Task: estimate the HSE06 result for Pb6CdSnSe8 (P2/m).
Answer: calculated band gap 0.48 eV

Task: estimate the MACE-MPA-0 (machine-learned potential) result for Dy2RePt3Si4 (P-4m2).
Answer: volume 17.2 A^3/atom

Task: estimate the r2SCAN result for Ba4TiRu3O12 (R-3m) (at 5 GPa) (remark: doubtful: the average over energy may be far from the value at the Fermi level itself, and can even change the other way).
Answer: electronic density of states near the Fermi level (within about 0.4 eV) 0.297 states/eV per atom and degree of spin polarisation around EF -53.10 %

Task: estimate the LDA result for Sr2IrH5 (I4mm).
Answer: volume 13.1 A^3/atom

Task: estimate the rev-vdW-DF2 result for MoReTe4 (P21/m).
Answer: calculated band gap 0.00 eV

Q: What does PBEsol give for LaCu5 (F-43m)?
A: The bulk elastic modulus is 114 GPa.

Q: What does MACE-MPA-0 (machine-learned potential) give for HfAg5 (P4/mmm)?
A: The ΔEf is 0.02 eV atom⁻¹.

Task: estimate the r2SCAN result for ordered HgS0.25Se0.5Te0.25 (R3m).
Answer: ΔEf -0.20 eV atom⁻¹

Q: What does r2SCAN give for NaFeAs2O6 (R3) (remark: not the ground state)?
A: The total magnetic moment per atom is 0.50 μB per atom.

Q: What does PBEsol give for NbNi2 (Immm) (+1.2% shear strain between [001] and [100])?
A: The electronic density of states near the Fermi level (within about 0.2 eV) is 0.730 states/eV per atom, the average electron speed at the Fermi level is 3.955 10⁵ m/s, the strain-induced change in total energy is 0.299 meV atom⁻¹ and the shearing stress is 0.609 GPa.

Q: What does SOGGA11 give for Al8P5As3 (Amm2) (Amm2 order with 54% unlike pairs)?
A: The E_rel (reference: Amm2 ordering, 38% unlike pairs) is 0.317 meV atom⁻¹.

Q: What does SevenNet-l3i5 (machine-learned potential) give for CrNi12Sn3 (P4/mmm)?
A: The bulk elastic modulus is 178 GPa.

Task: estimate the AM05 result for CuCdGaS3 (Cm) (P1 order with 57% unlike pairs) (remark: doubtful: it includes the strain energy of another functional's geometry).
Answer: energy relative to the ordered Cm structure 13.02 meV atom⁻¹

Q: What does PBEsol give for InGaCdO4 (R3m) (remark: doubtful)?
A: The static k value is 11.9.

Task: estimate the PBEsol result for Hf2Ni3CuAl2 (P3m1) (at 3 GPa).
Answer: volume 14.0 A^3/atom

Task: estimate the LDA result for C15 PuAl2 (remark: not the ground state).
Answer: lowest ω_opt(Γ) (< 0 if imaginary) 53.81 cm-1

Q: What does HSE06 give for Bi2O2Se (I4/mmm)?
A: The calculated band gap is 1.13 eV.

Q: What does r2SCAN give for VMo2 (P21/m) (remark: doubtful: two programs disagree under PBEsol)?
A: The real part of the complex refractive index at 589 nm is 3.729, the k (589 nm) is 3.907 and the k (193 nm) is 3.054.

Q: What does r2SCAN give for PtCu5Al4 (P3m1) (-2.4% biaxial strain in the (0001) plane)?
A: The volume is 13.1 A^3/atom.

Task: estimate the r2SCAN+rVV10 result for Sb2AuTe4 (P3m1).
Answer: mass per unit volume 7.207 g/cm^3, nearest-neighbor distance averaged over all atoms 2.863 Å, length of lattice vector a 4.073 Å, lattice parameter c 15.25 Å and avg. NN distance at the Au site (4 neighbors) 2.722 Å

In experiments on LiAlO2 (P41212), the volume is 10.52 Å³/atom (diffraction).
Task: estimate the HSE06 result for LiAlO2 (P63/mmc).
Answer: volume 9.7 A^3/atom

Q: What does PBEsol give for KZn4P3 (R-3m)?
A: The Hill shear modulus is 34.31 GPa, the VRH Young's modulus is 85.29 GPa, the C11 is 131.1 GPa, the C12 is 43.05 GPa and the C13 is 22.46 GPa.

Q: What does r2SCAN+D3(BJ)-ATM give for MoNbAs3 (C2/m) (remark: doubtful: it includes the strain energy of another functional's geometry)?
A: The ΔEf is -0.41 eV atom⁻¹.

Q: What does PBEsol give for ordered In0.8Al0.2P0.6Sb0.2As0.2 (P1)?
A: The volume is 26.5 A^3/atom.